revTPSS run on intermetallic Au2HfAl (space group Fm-3m, #225) finished: lattice parameter along the a axis = 6.539 Å; vs lab value: a = 6.55 Å (Cu2AlMn type, from two-phase alloy of this nominal composition, X-ray powder diffraction)
vdW-DF-cx run on ilmenite-type cobalt titanate (remark: the same as without the splitting, since it is a metal in vdW-DF-cx) finished: highest phonon frequency as q → 0 including the nonanalytic term = 649 cm⁻¹
revPBE run on witherite (barium carbonate) finished: calculated energy band gap = 4.58 eV
revPBE+D3 run on CaGa2O4 (space group Pna21) finished: volume = 13.2 Å³/atom; vs lab value: volume = 12.69 Å³/atom (diffraction)
r2SCAN+U with independent particles and HSE06's gap, at long wavelengths run on cobalt gallate (CoGa2O4) (space group Imma, #74), cell and ions relaxed in r2SCAN+U finished: refractive index n = 1.95, optical anisotropy Δn = 0.0201; vs lab value: CoGa2O4 (spinel, Fd-3m): refractive index = 2.212 (single crystal, at 300 nm, ellipsometry)
PBE+D3 run on copper iron sulfide (CuFeS2) (space group I-42d, #122) (remark: D3 may have made this false) finished: calculated energy band gap = 0.00 eV; vs lab value: band gap = 0.53 eV (chalcopyrite)
MS2 run on α-pentatantalum trisilicide (space group I4/mcm, #140) finished: lattice parameter along the a axis = 6.493 Å, unit-cell edge length c = 11.822 Å; vs lab value: a = 6.516, c = 11.873 Å (experimental value quoted from Jiang and Junru 1988)
revPBE run on lutetium nickel borocarbide (LuNi2B2C) (space group I4/mmm, #139) finished: C33 = 300 GPa, C44 = 54.4 GPa, C66 = 133 GPa; vs lab value: C33 = 306.8 GPa (77 K, ultrasonic phase method), C44 = 59.7 GPa (77 K, ultrasonic phase method), C66 = 157.1 GPa (77 K, ultrasonic phase method)
r2SCAN0 run on barium mercury sulfide (Ba2HgS5) (space group Pnma, #62), lattice parameters and atomic positions from r2SCAN+rVV10 finished: calculated direct gap Eg^dir = 3.54 eV
DFT (PBE) run on AuCu3-type In3Yb finished: volume = 25.4 Å³/atom; vs lab value: volume = 24.51 Å³/atom (diffraction)
r2SCAN+rVV10 run on Co3Sn2S2 (space group R-3m) finished: m_spin(Co) = 0.43 Bohr magnetons; vs lab value: ordered moment = 0.3 μB (rhombohedral shandite, for Co, earlier transport measurements as cited)
HSE06 hybrid DFT run on chalcopyrite MgSiP2 (space group I-42d) finished: calculated direct gap Eg^dir = 2.00 eV; vs lab value: band gap = 2.03 eV (chalcopyrite)
DFT (PBE) run on EuLiPSe4 (space group Ama2, #40) finished: formation enthalpy = -0.90 eV atom⁻¹
PBE0 run on double perovskite tricalcium tungstate finished: calculated direct gap Eg^dir = 5.73 eV
G₀W₀@r2SCAN run on WNa3O4Cl (space group P4/nmm, #129), structure from r2SCAN relaxation finished: calculated energy band gap = 7.69 eV
optB88-vdW run on Cd4As2I3 (space group Pa-3, #205) finished: lattice parameter along the a axis = 13.173 Å; vs lab value: a = 12.993 Å (diffraction)
BEEF-vdW run on K2WO4 (space group C2/m) finished: volume = 19.8 Å³/atom; vs lab value: volume = 18.36 Å³/atom (diffraction)
revPBE run on sodium tantalum oxide (Na2Ta4O11) (space group R-3c, #167) finished: volume = 12.5 Å³/atom; vs lab value: volume = 11.99 Å³/atom (diffraction)
BEEF-vdW run on silver orthoperiodate (Ag5IO6) (space group R-3c, #167) finished: volume = 14.6 Å³/atom; vs lab value: volume = 13.63 Å³/atom (diffraction)
G₀W₀@r2SCAN run on thallium tin sulfide (Tl2SnS3) (space group C2/m, #12), lattice parameters and atomic positions from r2SCAN+rVV10 finished: calculated direct gap Eg^dir = 1.88 eV; vs lab value: band gap = 1.44 eV (monoclinic)
MS2 run on melilite-type CdSr2Ge2OS6 finished: lattice parameter along the a axis = 9.646 Å, unit-cell edge length c = 6.235 Å; vs lab value: a = 9.592 Å (tetragonal)
rev-vdW-DF2 run on intermetallic PrNi5 (space group P6/mmm, #191) finished: volume = 14.0 Å³/atom; vs lab value: volume = 14.12 Å³/atom (diffraction)
r2SCANh run on cesium zinc tin selenide (Cs2ZnSn3Se8) (space group P212121, #19) finished: formation enthalpy = -0.83 eV atom⁻¹
BEEF-vdW run on lanthanum phosphate (LaPO4) (space group P21/c, #14) finished: calculated direct gap Eg^dir = 4.10 eV; vs lab value: band gap = 8.7 eV